{"compound": "Hf2TiRh2NiAl3", "space_group": "Amm2", "system": "Pb substituting for Al (10-fold site), 1 in 9", "method": "r2SCAN", "lattice constant a [Å]": 3.221, "lattice constant b [Å]": 12.45, "lattice constant c [Å]": 7.217, "mean distance from the doped site to its 2 nearest neighbours [Å]": 2.590, "change in volume per atom [%]": 1.901}
{"compound": "Al3PAs2", "space_group": "Pm", "method": "HSE06", "lattice constant a [Å]": 6.875, "lattice constant b [Å]": 3.969, "lattice constant c [Å]": 9.717}
{"compound": "ScIn4GaN6 (scandium indium gallium nitride)", "space_group": "P3", "method": "HSE06", "lattice constant a [Å]": 6.021, "lattice constant c [Å]": 5.549}
{"compound": "Y6BiO12 (yttrium bismuth oxide)", "space_group": "R-3", "system": "N at the O position (4-fold site), x_N = 8.33%", "method": "r2SCAN", "lattice constant a [Å]": 10.14, "lattice constant c [Å]": 9.311, "mean distance from the doped site to its 4 nearest neighbours [Å]": 2.155, "change in volume per atom [%]": -0.011}
{"compound": "Ru5Si3", "space_group": "Pbam", "system": "Bi substituting for Ru (next to 8 Ru and 6 Si), 1 in 20", "method": "r2SCAN", "lattice constant a [Å]": 5.358, "lattice constant b [Å]": 9.941, "lattice constant c [Å]": 4.020, "mean distance from the doped site to its 14 nearest neighbours [Å]": 2.862, "change in volume per atom [%]": 3.738}
{"compound": "Sn2V2SSe7", "space_group": "Cm", "system": "P at the Se position (site 5 of 7), x_P = 7.14%", "method": "r²SCAN+D3(BJ)", "lattice constant a [Å]": 24.68, "lattice constant b [Å]": 3.592, "lattice constant c [Å]": 6.521, "mean distance from the doped site to its 3 nearest neighbours [Å]": 2.498, "change in volume per atom [%]": 0.059}
{"compound": "CoNi5", "space_group": "Amm2", "system": "Pd substituting for Ni (site 5 of 5), 1 in 30", "method": "r2SCAN", "lattice constant a [Å]": 4.049, "lattice constant b [Å]": 2.458, "lattice constant c [Å]": 12.88, "mean distance from the doped site to its 12 nearest neighbours [Å]": 2.520, "change in volume per atom [%]": 1.358}
{"compound": "In3GaAl4As8", "space_group": "Cm", "system": "Pb substituting for In (site 3 of 3), 1 in 6", "method": "r2SCAN", "lattice constant a [Å]": 27.15, "lattice constant b [Å]": 4.127, "lattice constant c [Å]": 7.202, "mean distance from the doped site to its 4 nearest neighbours [Å]": 2.758, "change in volume per atom [%]": 1.283}
{"compound": "InGa2Te4 (indium gallium telluride)", "space_group": "I-42m", "method": "r2SCAN", "lattice constant a [Å]": 6.377, "lattice constant c [Å]": 11.73, "density [g/cm³]": 5.324, "mean distance to the nearest neighbour [Å]": 2.731, "shortest distance between two atoms [Å]": 2.715}
{"compound": "ZnCd5S2Te4", "space_group": "P1", "system": "Sb at the Te position (site 3 of 4), sublattice concentration 1/8", "method": "r2SCAN", "lattice constant a [Å]": 4.356, "lattice constant b [Å]": 7.725, "lattice constant c [Å]": 11.74, "mean distance from the doped site to its 4 nearest neighbours [Å]": 2.724, "change in volume per atom [%]": -0.309}
{"compound": "CsRbAuP (cesium rubidium gold phosphide)", "space_group": "P2_1/m", "system": "Ba at the Rb position, sublattice concentration 1/8", "method": "r2SCAN", "lattice constant a [Å]": 6.309, "lattice constant b [Å]": 6.452, "lattice constant c [Å]": 6.843, "mean distance from the doped site to its 15 nearest neighbours [Å]": 3.889, "change in volume per atom [%]": -1.559}
{"compound": "BaMoO4", "space_group": "C2/c", "method": "r2SCAN", "lattice constant a [Å]": 7.946, "lattice constant b [Å]": 12.73, "lattice constant c [Å]": 5.619}
{"compound": "SrPd2SnAs (strontium palladium tin arsenide)", "space_group": "Fmm2", "method": "r2SCAN", "lattice constant a [Å]": 6.411, "lattice constant b [Å]": 6.442, "lattice constant c [Å]": 10.56, "density [g/cm³]": 7.524, "mean distance to the nearest neighbour [Å]": 2.740, "mean distance from As to its 5 nearest neighbours [Å]": 2.589}
{"compound": "intermetallic Cu3Sn", "space_group": "P6_3/mmc", "system": "Ir at the Sn position, sublattice concentration 1/6", "method": "r2SCAN", "lattice constant a [Å]": 5.433, "lattice constant c [Å]": 4.306, "mean distance from the doped site to its 12 nearest neighbours [Å]": 2.640, "change in volume per atom [%]": -2.141}
{"compound": "AlB2-type MnB2", "system": "Al at the Mn position, sublattice concentration 1/8", "method": "r2SCAN", "remark": "not the ground state", "lattice constant a [Å]": 2.983, "lattice constant c [Å]": 3.134, "mean distance from the doped site to its 12 nearest neighbours [Å]": 2.320}
{"compound": "intermetallic La2AuAl7", "space_group": "P4mm", "system": "Ga at the Al position (site 2 of 5), sublattice concentration 1/28", "method": "r2SCAN", "lattice constant a [Å]": 4.363, "lattice constant c [Å]": 11.01, "mean distance from the doped site to its 5 nearest neighbours [Å]": 2.601, "change in volume per atom [%]": -0.282}
{"compound": "Pd2CuAs (palladium copper arsenide)", "space_group": "Fm-3m", "system": "Ni at the Cu position, sublattice concentration 1/8", "method": "r2SCAN", "lattice constant a [Å]": 6.120, "mean distance from the doped site to its 8 nearest neighbours [Å]": 2.641, "change in volume per atom [%]": -0.262}
{"compound": "Rb2Sb2SSe3", "space_group": "P1", "system": "I substituting for Se (site 1 of 3), 1 in 12", "method": "HSE06", "lattice constant a [Å]": 6.937, "lattice constant b [Å]": 7.007, "lattice constant c [Å]": 7.182, "mean distance from the doped site to its 2 nearest neighbours [Å]": 3.444, "change in volume per atom [%]": 1.856}
{"compound": "intermetallic WPd7", "space_group": "I4/mmm", "method": "r2SCAN", "lattice constant a [Å]": 3.927, "lattice constant c [Å]": 15.46}
{"compound": "Hf8C4N", "space_group": "R-3m", "system": "Zr at the Hf position (3-fold site), sublattice concentration 1/16", "method": "r2SCAN", "lattice constant a [Å]": 6.542, "lattice constant c [Å]": 15.82, "mean distance from the doped site to its 3 nearest neighbours [Å]": 2.289, "change in volume per atom [%]": 0.322}
{"compound": "Mg3La4Ge (magnesium lanthanum germanide)", "space_group": "P4/mmm", "method": "r2SCAN", "lattice constant a [Å]": 3.994, "lattice constant c [Å]": 15.14, "density [g/cm³]": 4.820, "mean distance to the nearest neighbour [Å]": 3.308, "shortest distance between two atoms [Å]": 3.056}
{"compound": "intermetallic Pd3In", "space_group": "Pm-3m", "system": "Fe at the In position, sublattice concentration 1/8", "method": "r2SCAN", "lattice constant a [Å]": 3.982, "mean distance from the doped site to its 12 nearest neighbours [Å]": 2.766, "change in volume per atom [%]": -1.251}
{"compound": "LuAgTe2 (lutetium silver telluride)", "space_group": "P-42_1m", "method": "HSE06", "lattice constant a [Å]": 7.087, "lattice constant c [Å]": 4.601, "density [g/cm³]": 7.731, "mean distance to the nearest neighbour [Å]": 2.907, "shortest distance between two atoms [Å]": 2.870, "measured": "LuAgTe2 (trigonal, CuScS2 type, P3m1): density 8.06 g/cm³ (X-ray)"}
{"compound": "Ba8V7O22", "space_group": "R-3m", "system": "Ti substituting for V (site 4 of 4), 1 in 7", "method": "r2SCAN", "lattice constant a [Å]": 5.803, "lattice constant c [Å]": 57.43, "mean distance from the doped site to its 4 nearest neighbours [Å]": 1.806, "change in volume per atom [%]": 0.909}
{"compound": "SrAl4O7", "space_group": "C2/c", "system": "Lu substituting for Sr, 1 in 4", "method": "r2SCAN", "lattice constant a [Å]": 13.02, "lattice constant b [Å]": 8.999, "lattice constant c [Å]": 5.514, "mean distance from the doped site to its 7 nearest neighbours [Å]": 2.412, "change in volume per atom [%]": -1.544}
{"compound": "CuO (copper oxide)", "space_group": "P4_2/mmc", "method": "r2SCAN", "lattice constant a [Å]": 2.895, "lattice constant c [Å]": 5.122}
{"compound": "BaPdIn", "space_group": "P213", "method": "r2SCAN", "lattice constant a [Å]": 7.226, "density [g/cm³]": 6.312, "mean distance to the nearest neighbour [Å]": 2.834, "shortest distance between two atoms [Å]": 2.635}
{"compound": "In4Ga3As7", "space_group": "P1", "method": "r2SCAN", "lattice constant a [Å]": 4.182, "lattice constant b [Å]": 9.341, "lattice constant c [Å]": 10.26}
{"compound": "Zn5MgSeTe5", "space_group": "P3m1", "system": "Au at the Mg position, sublattice concentration 1/4", "method": "r2SCAN", "lattice constant a [Å]": 4.308, "lattice constant c [Å]": 21.03, "mean distance from the doped site to its 4 nearest neighbours [Å]": 2.657, "change in volume per atom [%]": -0.308}
{"compound": "Eu3GaO6 (europium gallium oxide)", "space_group": "Cmc2_1", "method": "PBEsol", "lattice constant a [Å]": 8.975, "lattice constant b [Å]": 11.28, "lattice constant c [Å]": 5.460, "measured": "a = 9.028, b = 11.342, c = 5.495 Å (on the paper's own axes)"}
{"compound": "SnSi3", "space_group": "Pm", "method": "r2SCAN", "lattice constant a [Å]": 7.032, "lattice constant b [Å]": 4.006, "lattice constant c [Å]": 9.925}
{"compound": "4Hb-TaSe2", "space_group": "P63/mmc", "system": "Ga substituting for Ta (site 2 of 2), 1 in 12", "method": "r²SCAN+rVV10", "lattice constant a [Å]": 3.487, "lattice constant c [Å]": 25.29, "mean distance from the doped site to its 6 nearest neighbours [Å]": 2.656, "change in volume per atom [%]": 1.069}